Simulation summary

compound, symmetry, case, theory, remark, result, experiment
C16H11BrO, P21/c, -, DD-PBE0+SOC, -, computed lowest direct bandgap 3.795 eV, -
C9H7N5, P-1, at 1.5 GPa, HSE06+D3, -, maximum first-shell bond length around hydrogen 1.087 Å; relative volume change -8.944 %, -
orthorhombic F8InLi2Ni, Cmmm, -, HSE06, -, a 6.515 Å; b 6.609 Å; unit-cell parameter c 6.279 Å; calculated density 4.169 g/cm³; nearest-neighbor distance averaged over all atoms 1.923 Å; shortest bond length from Ni to its first coordination sphere 1.773 Å, -
orthorhombic LaMnP2Ru, F222, -, r²SCAN, -, computed bandgap energy 0.00 eV, -
orthorhombic AsNiZr, Cmcm, -, r²SCAN+D3(BJ), -, a 3.615 Å; b 14.02 Å; unit-cell parameter c 3.932 Å; calculated density 7.497 g/cm³; nearest-neighbor distance averaged over all atoms 2.390 Å; shortest bond length from As to its first coordination sphere 2.220 Å, -
monoclinic Cd5HgS5Se, Cm, -, PET-OMat-S+D3(BJ) (machine-learned potential), without LO-TO splitting, highest Γ-point phonon frequency 290 1/cm, -
triclinic ordered Sr0.25Ca1.75Ni, P1, "+4.5% biaxial strain in the (100) plane, other dimensions held", HSE12s, -, computed bandgap energy 0.00 eV, -
orthorhombic Ca2GaPt2, Immm, -, r²SCAN, -, volume 21.1 Å³ per atom, -
Ti6P3Se4S2, C2/m, on the lattice of Hf6P3Se4S2, rev-vdW-DF2, -, average DOS within approximately ±0.4 eV of the Fermi level 0.510 states/eV per atom, -
orthorhombic Ir4LiMgSn4, Pmm2, +0.75% biaxial strain in the (001) plane, GGA-PBEsol, -, volume 18.4 Å³ per atom, -
tetragonal CdP2Si, I-42d, -0.8% uniaxial strain along [110], GW (G0W0@r²SCAN), -, computed bandgap energy 2.06 eV, unstrained CdP2Si (I-42d): band gap 2.2 eV
beta-GaS, P63/mmc, -0.75% uniaxial strain along [11-20], LDA, -, computed bandgap energy 1.62 eV, unstrained GaS (P63/mmc): band gap 2.4 eV (approximate)
monoclinic C6H6S6, P21/c, -, r²SCANh, -, computed bandgap energy 3.38 eV, -
Ta5VCoSb, Pmm2, -, r²SCAN, -, calculated density 13.96 g/cm³; nearest-neighbor distance averaged over all atoms 2.585 Å; a 5.122 Å; b 5.182 Å; unit-cell parameter c 5.094 Å; average distance from the Co site to its 12 nearest neighbors 2.856 Å, -
monoclinic ordered GeSe0.25Te0.75, Pm, at 4 GPa, PET-MAD-S 1.6 (machine-learned potential), -, volume 24.4 Å³ per atom, -
wurtzite HgSe, -, -, GGA-PBEsol, -, incompressibility 53 GPa, "HgSe (zinc blende, F-43m): bulk modulus 51.6 GPa (high-pressure elastic constant measurement)"
rhombohedral CGe6Si3, R3m, -, BEEF-vdW, -, average DOS within approximately ±0.2 eV of the Fermi level 0.056 states/eV per atom, -
rhombohedral BiCu3InSn, R3, -, r²SCAN, -, heat of formation 0.23 eV per atom, -
tetragonal CoNi6Sb, P4/mmm, -, PBEsol+DMFT, -, max. long-lived d moment (PM state) 1.525 μ_B; largest instantaneous d-shell magnetic moment 1.841 μ_B, -
USSe, Pnma, -, CHGNet 0.3.0 (machine-learned potential), -, volume 21.7 Å³ per atom, -
trigonal BaSe3Ti, P3m1, -, SevenNet-l3i5 (machine-learned potential), -, frequency of the lowest Γ-point optical mode (negative values denote imaginary frequencies) 67.35 1/cm, -
trigonal HfSe6VZr, P3m1, -, PET-OMat-S (machine-learned potential), without LO-TO splitting, highest Γ-point phonon frequency 197 1/cm, -
tetragonal Au4Ca5Tl, P4/mmm, -, SevenNet-0 (machine-learned potential), -, elastic stiffness c44 15.49 GPa; Voigt-Reuss-Hill Poisson ratio ν_VRH 0.353; longitudinal wave velocity of the polycrystalline aggregate 2.856 km s⁻¹; aggregate shear-wave velocity VS 1.360 km s⁻¹; θD^el 155.2 K, -
CdSnSi2O7, C2, -, MACE-MPA-0 (machine-learned potential), -, volume 12.4 Å³ per atom, -